* FePSe in P2₁/c, monoclinic, Pb substitutional on P, 1 in every 12 substituted: r2SCAN calculated width of the largest electronic gap close to E_F 0.221 eV, calculated ε(lowest unoccupied) − ε(highest occupied) 0.000 eV
* K2Li2PbO4 in C2/m: DD-r2SCANH calculated width of the largest electronic gap close to E_F 4.233 eV, calculated ε(lowest unoccupied) − ε(highest occupied) 4.233 eV
* LiCNS in Pnma, orthorhombic: evGW0@r2SCAN calculated width of the largest electronic gap close to E_F 6.575 eV, calculated ε(lowest unoccupied) − ε(highest occupied) 6.575 eV
* LaAuSTe in Pbcm, orthorhombic, I substitutional on S, 1 in every 8 substituted: HSE06 calculated width of the largest electronic gap close to E_F 1.269 eV, calculated ε(lowest unoccupied) − ε(highest occupied) 0.000 eV
* IrBiSe in P213: HSE06 calculated width of the largest electronic gap close to E_F 1.190 eV, calculated ε(lowest unoccupied) − ε(highest occupied) 1.190 eV
* K₂SiH₆ in Fm-3m, cubic, neutral F in an interstitial position, supercell size: 36 atoms: revTPSS calculated width of the largest electronic gap close to E_F 2.075 eV, calculated ε(lowest unoccupied) − ε(highest occupied) 0.357 eV
* Ge8Ru2AsP7 in P1, far pair: HSE06 calculated width of the largest electronic gap close to E_F 1.891 eV, calculated ε(lowest unoccupied) − ε(highest occupied) 1.891 eV
* Sc₄In₃N₇ in Imm2, orthorhombic, neutral H in an interstitial position, supercell size: 28 atoms: HSE06 calculated width of the largest electronic gap close to E_F 2.018 eV, calculated ε(lowest unoccupied) − ε(highest occupied) 0.000 eV
* pyrochlore Gd₂Ti₂O₇, P substitutional on O (next to 4 Gd), 1 in every 28 substituted: HISS (remark: doubtful: the cell isn't fully relaxed) calculated width of the largest electronic gap close to E_F 2.087 eV, calculated ε(lowest unoccupied) − ε(highest occupied) 2.087 eV, total magnetization of the cell 57 μB, highest spin moment of any atom 6.938 μB; vs experiment: undoped Gd2Ti2O7 (cubic pyrochlore, Fd-3m): band gap = 3.5 eV
* Ag8SeTe3 in P1, neutral Ag vacancy (next to 3 Ag, 1 Se and 3 Te), 24-atom cell: HSE06 calculated width of the largest electronic gap close to E_F 0.469 eV, calculated ε(lowest unoccupied) − ε(highest occupied) 0.000 eV
* SnGeSi₄ in I-4m2, tetragonal: HSE06 calculated width of the largest electronic gap close to E_F 0.807 eV, calculated ε(lowest unoccupied) − ε(highest occupied) 0.807 eV
* Ag₂Cr₂O₇ in P-1, triclinic, Mo substitutional on Cr (site 1 of 2), 1 in every 8 substituted: HSE06 (remark: doubtful: the cells may differ in a second way, such as a distortion that only some of them made, so their differences needn't come from the stated change) calculated width of the largest electronic gap close to E_F 2.364 eV, calculated ε(lowest unoccupied) − ε(highest occupied) 2.364 eV
* AcFBrI, neutral I-on-Br antisite in a sheet, 36-atom cell: HISS calculated width of the largest electronic gap close to E_F 5.059 eV, calculated ε(lowest unoccupied) − ε(highest occupied) 5.059 eV
* wolframite-type ScTaO₄, Cr substitutional on Sc, 1 in every 4 substituted: r2SCAN calculated width of the largest electronic gap close to E_F 2.682 eV, calculated ε(lowest unoccupied) − ε(highest occupied) 2.682 eV
* ordered In₀.₁₂₅Ga₀.₈₇₅P in I-4m2, tetragonal: r2SCAN calculated width of the largest electronic gap close to E_F 1.783 eV, calculated ε(lowest unoccupied) − ε(highest occupied) 1.783 eV
* Mg₆SiO₈ in Fm-3m, cubic, Au substitutional on Mg, 1 in every 12 substituted: HSE06 (remark: doubtful: the run may have ended in a false, metastable or unconverged electronic or spin state) calculated width of the largest electronic gap close to E_F 2.225 eV, calculated ε(lowest unoccupied) − ε(highest occupied) 0.000 eV, total magnetization of the cell 0.000 μB, highest spin moment of any atom 0.000 μB
* Hf2Pt in Fd-3m: Hartree-Fock calculated width of the largest electronic gap close to E_F 4.914 eV, calculated ε(lowest unoccupied) − ε(highest occupied) 4.914 eV
* Fr₂LiAlF₆ in P-3m1, trigonal, neutral missing F atom, supercell size: 30 atoms: PBEsol calculated width of the largest electronic gap close to E_F 5.106 eV, calculated ε(lowest unoccupied) − ε(highest occupied) 0.507 eV
* Rb3BAs2 in C2/c, Ga substituting for B, 12.5% Ga: HSE06 calculated width of the largest electronic gap close to E_F 1.887 eV, calculated ε(lowest unoccupied) − ε(highest occupied) 1.887 eV
* BeAg2GeS4 in I-4, Se substituting for S, 5% Se: r2SCAN calculated width of the largest electronic gap close to E_F 1.905 eV, calculated ε(lowest unoccupied) − ε(highest occupied) 1.905 eV
* ordered In₀.₆Ga₀.₄Sb in F222, orthorhombic, As substitutional on Sb (site 3 of 3), 1 in every 15 substituted: B3LYP calculated width of the largest electronic gap close to E_F 0.350 eV, calculated ε(lowest unoccupied) − ε(highest occupied) 0.350 eV
* Bi₂O₂Se in I4/mmm, tetragonal, Gd substitutional on Bi, 1 in every 10 substituted: RS-DDH calculated width of the largest electronic gap close to E_F 1.431 eV, calculated ε(lowest unoccupied) − ε(highest occupied) 1.431 eV, total magnetization of the cell 7 μB, highest spin moment of any atom 6.935 μB
* Hg₂GeTe₄ in I-4, tetragonal, Cd substitutional on Hg (site 1 of 2), 1 in every 10 substituted: DD-RSH-CAM calculated width of the largest electronic gap close to E_F 0.901 eV, calculated ε(lowest unoccupied) − ε(highest occupied) 0.901 eV; vs experiment: undoped Hg2GeTe4 (I-4): band gap = 0.4 eV (polycrystal, Goldsmid-Sharp estimate from the measured Seebeck maximum)
* YSc₅InN₇ in Cm, monoclinic, neutral missing Sc atom (site 4 of 5), supercell size: 28 atoms: HSE06 (remark: doubtful: the moment doesn't fit the electron count, so bands are partly filled on this k-mesh) calculated width of the largest electronic gap close to E_F 1.293 eV, calculated ε(lowest unoccupied) − ε(highest occupied) 0.000 eV, total magnetization of the cell 2.666 μB, highest spin moment of any atom 0.619 μB